Computed values

Crystal	Space group	Theory	Remark	Volume per atom [Å3/atom]	expt.
tetragonal RhRu2Ti3	P4/mmm	SOGGA	-	14.1	-
trigonal Ag3Sc3TeSe5	P31m	PBEsol	-	21.5	-
orthorhombic BaHSeI	Cmc2_1	PET-OMat-S (machine-learned potential)	-	37.1	-
HfSTe	P2/m	PET-MAD-S 1.6+D3(BJ) (machine-learned potential)	-	26.4	-
cubic CdO	Pm-3n	N12	-	20.0	CdO (Fm-3m): volume = 12.94 Å³/atom (diffraction)
orthorhombic MgCaN12	F222	PBEsol	-	11.9	-
Heusler AlTiZr2	-	MACE-MPA-0 (machine-learned potential)	-	19.5	-
rhombohedral ScLuC3N6	R3	PBEsol	-	14.2	-
monoclinic SnK2Br4	C2/m	r²SCAN	-	35.3	-
tetragonal RhIr4	I4/m	PET-OMAD-S (machine-learned potential)	-	13.9	-
orthorhombic Al3In2P3S3	Pmm2	PET-MAD-S 1.6 (machine-learned potential)	-	23.3	-
monoclinic Al2In3P3Sb2	Cm	PBEsol	-	26.4	-
orthorhombic Sn2In3Mg	Cmmm	SevenNet-l3i5 (machine-learned potential)	doubtful: it relaxed to a cell whose proportions differ from the given one's by over 8%	26.3	-
TaSiC2	P1	SevenNet-l3i5 (machine-learned potential)	-	12.1	-
monoclinic TiZr2HfS8	Pm	PET-MAD-S 1.6+D3(BJ) (machine-learned potential)	-	21.7	-
rhombohedral TaSc6O12	R-3	PBEsol	-	11.3	-